Simulation summary

DFT (PBE) predicts that the tantalum vanadium molybdenum oxide TaV₂MoO₆ (R3) (+1% uniaxial deformation along [0001]) has a cell parameter a of 4.875 Å, a unit-cell edge length c of 15.50 Å, a density of 7.416 g/cm³, a nearest-neighbor distance averaged over all atoms of 2.007 Å, a minimum first-shell distance around Ta of 2.074 Å and a longest center-to-vertex distance in the Ta coordination polyhedron of 2.151 Å.
DFT (PBEsol) predicts that Fe₅Co₂Pt₂Ni intermetallic (P4/mmm) (-2% uniaxial deformation along [110]) has a cell parameter a of 2.644 Å, a unit-cell edge length c of 16.98 Å, a density of 11.84 g/cm³, a nearest-neighbor distance averaged over all atoms of 2.466 Å, a minimum first-shell distance around Ni of 2.468 Å and a longest center-to-vertex distance in the Ni coordination polyhedron of 2.644 Å.
DFT (PBE) gives Mg2CdZnO4 (P3m1) (P3m1 order with 40% unlike pairs) a cell parameter a of 3.362 Å, a unit-cell edge length c of 10.92 Å, a density of 4.510 g/cm³ and a nearest-neighbor distance averaged over all atoms of 2.013 Å.
DFT (PBE) gives Mo₂Ni₃Si Laves phase a cell parameter a of 4.744 Å and a unit-cell edge length c of 7.529 Å. Experiment gives Mo2Ni3Si (P63/mmc) a = 4.745, c = 7.578 Å.
DFT (r2SCAN) gives ordered Ta₁.₅Nb₀.₅C (P2/m) a cell parameter a of 5.400 Å, a lattice parameter b of 3.120 Å, a unit-cell edge length c of 9.902 Å, a density of 13.13 g/cm³, a nearest-neighbor distance averaged over all atoms of 2.192 Å and an interaxial angle β in the conventional cell of 90.04 deg.
DFT (PBE) gives Zn6GaAl3O12 (Cm) (-2% uniaxial strain along [001]) a cell parameter a of 28.13 Å, a lattice parameter b of 3.203 Å, a unit-cell edge length c of 5.371 Å, a density of 5.057 g/cm³, a nearest-neighbor distance averaged over all atoms of 1.941 Å and a minimum first-shell distance around Al of 1.773 Å.
DFT (PBE) predicts that the zinc hafnium tin nitride Zn₂HfSnN₄ (Pc) (external pressure of 16 GPa) has a cell parameter a of 5.306 Å, a lattice parameter b of 6.568 Å, a unit-cell edge length c of 5.773 Å, a density of 7.989 g/cm³, a nearest-neighbor distance averaged over all atoms of 1.999 Å and a minimum first-shell distance around Sn of 2.028 Å.
DFT (PBEsol) gives Zn₃S₂Se (P3m1) (external pressure of 6 GPa) a cell parameter a of 3.766 Å, a unit-cell edge length c of 9.234 Å, a density of 4.968 g/cm³, a nearest-neighbor distance averaged over all atoms of 2.285 Å, a minimum first-shell distance around S of 2.260 Å and a longest center-to-vertex distance in the S coordination polyhedron of 2.287 Å.
DFT (PBEsol) gives Sr2BiTaO6 (Pmm2) (at 2 GPa) a cell parameter a of 3.953 Å, a lattice parameter b of 7.709 Å, a unit-cell edge length c of 5.290 Å, a density of 6.811 g/cm³, a nearest-neighbor distance averaged over all atoms of 2.079 Å and a minimum first-shell distance around O of 1.857 Å.
DFT (PBE) predicts that hexagonal BaZrSe₃ (external pressure of 1 GPa) has a cell parameter a of 7.171 Å, a unit-cell edge length c of 6.384 Å, a density of 5.438 g/cm³, a nearest-neighbor distance averaged over all atoms of 2.869 Å, a minimum first-shell distance around Ba of 3.587 Å and a longest center-to-vertex distance in the Ba coordination polyhedron of 3.754 Å.
DFT (PBEsol) gives AuAgTe4 (P2/c) (-4.5% biaxial strain in the (100) plane) a cell parameter a of 8.900 Å, a lattice parameter b of 4.170 Å, a unit-cell edge length c of 9.648 Å, a density of 9.043 g/cm³, a nearest-neighbor distance averaged over all atoms of 2.793 Å and a minimum first-shell distance around Ag of 2.813 Å. Experiment gives AuAgTe4 (P2/c) b = 4.478 Å (X-ray structure refinement, on the paper's own axes). Experiment gives unstrained AuAgTe4 (sylvanite, P2/c) a density of 8 g/cm³.
DFT (PBEsol) gives WMo (Cmmm) (+0.8% biaxial strain in the (100) plane) a cell parameter a of 3.127 Å, a lattice parameter b of 4.483 Å, a unit-cell edge length c of 4.479 Å, a density of 14.80 g/cm³, a nearest-neighbor distance averaged over all atoms of 2.731 Å and a minimum first-shell distance around Mo of 2.731 Å.
DFT (PBE) gives the lead cadmium sulfide PbCdS₂ (P3m1) (external pressure of 2 GPa) a cell parameter a of 4.180 Å, a unit-cell edge length c of 7.739 Å, a density of 5.440 g/cm³, a nearest-neighbor distance averaged over all atoms of 2.604 Å, a minimum first-shell distance around Pb of 2.760 Å and a longest center-to-vertex distance in the Pb coordination polyhedron of 3.041 Å.
DFT (PBEsol) predicts that ordered Mg₀.₇₅Zn₀.₂₅O (Cmmm) has a cell parameter a of 5.971 Å, a lattice parameter b of 8.452 Å, a unit-cell edge length c of 2.992 Å, a density of 4.448 g/cm³ and a nearest-neighbor distance averaged over all atoms of 2.102 Å.
PBE+D3(BJ) predicts that the copper indium iodide CuInI₄ (R3̄m) ((0001)-plane biaxial strain: -3%) has a cell parameter a of 3.964 Å, a unit-cell edge length c of 80.59 Å, a density of 6.233 g/cm³, a nearest-neighbor distance averaged over all atoms of 2.905 Å, a minimum first-shell distance around In of 3.037 Å and a longest center-to-vertex distance in the In coordination polyhedron of 3.042 Å.
DFT (PBE) gives ordered Ta₀.₄Nb₀.₆C (R3̄m) ((0001)-plane biaxial strain: +0.5%) a cell parameter a of 3.183 Å, a unit-cell edge length c of 38.67 Å, a density of 10.29 g/cm³, a nearest-neighbor distance averaged over all atoms of 2.238 Å, a minimum first-shell distance around Nb of 2.240 Å and a longest center-to-vertex distance in the Nb coordination polyhedron of 2.260 Å.
DFT (PBE) gives the tin sulfide SnS₂ (Fd3̄m) a cell parameter a of 10.54 Å, a density of 4.145 g/cm³ and a nearest-neighbor distance averaged over all atoms of 2.602 Å. In experiments on SnS2 (P-3m1), the density is 4.5 g/cm³ (288 to 298 K).
DFT (r2SCAN) gives HfNbCN (P4/mmm) a cell parameter a of 3.168 Å, a unit-cell edge length c of 4.551 Å, a density of 10.81 g/cm³ and a nearest-neighbor distance averaged over all atoms of 2.240 Å.
DFT (PBE) gives Sn₂GeSiO₈ (Cmm2) ((010)-plane biaxial strain: +1.5%) a cell parameter a of 6.582 Å, a lattice parameter b of 6.467 Å, a unit-cell edge length c of 6.150 Å, a density of 5.913 g/cm³, a nearest-neighbor distance averaged over all atoms of 1.902 Å and a minimum first-shell distance around Ge of 1.922 Å.
PBE+U gives the strontium magnesium vanadium oxide Sr₅MgV₃O₁₂ (P31m) a cell parameter a of 9.888 Å and a unit-cell edge length c of 3.377 Å.
DFT (r2SCAN) gives the lead zirconium tin oxide Pb₂ZrSnO₆ (Amm2) (external pressure of 3 GPa) a cell parameter a of 8.158 Å, a lattice parameter b of 5.825 Å, a unit-cell edge length c of 5.883 Å, a density of 8.557 g/cm³, a nearest-neighbor distance averaged over all atoms of 2.099 Å and a minimum first-shell distance around O of 2.009 Å.
DFT (PBE) predicts that 2H-GaAs has a cell parameter a of 4.066 Å, a unit-cell edge length c of 6.698 Å, a density of 5.008 g/cm³ and a nearest-neighbor distance averaged over all atoms of 2.494 Å. In experiments on it, a = 3.989, c = 6.564 Å (powder). In experiments on GaAs (cubic, F-43m), the density is 5.32 g/cm³ (298 K).
DFT (LDA) predicts that LiBSe₂ (P3m1) ((0001)-plane biaxial strain: +3%) has a cell parameter a of 3.610 Å, a unit-cell edge length c of 6.382 Å, a density of 4.049 g/cm³, a nearest-neighbor distance averaged over all atoms of 2.099 Å, a minimum first-shell distance around Se of 1.897 Å and a longest center-to-vertex distance in the Se coordination polyhedron of 2.263 Å.
rVV10 predicts that ordered Al₀.₅In₀.₅As (P3̄m1) has a cell parameter a of 4.029 Å, a unit-cell edge length c of 15.03 Å, a density of 4.585 g/cm³, a nearest-neighbor distance averaged over all atoms of 2.625 Å, a minimum first-shell distance around Al of 2.433 Å and a longest center-to-vertex distance in the Al coordination polyhedron of 2.433 Å.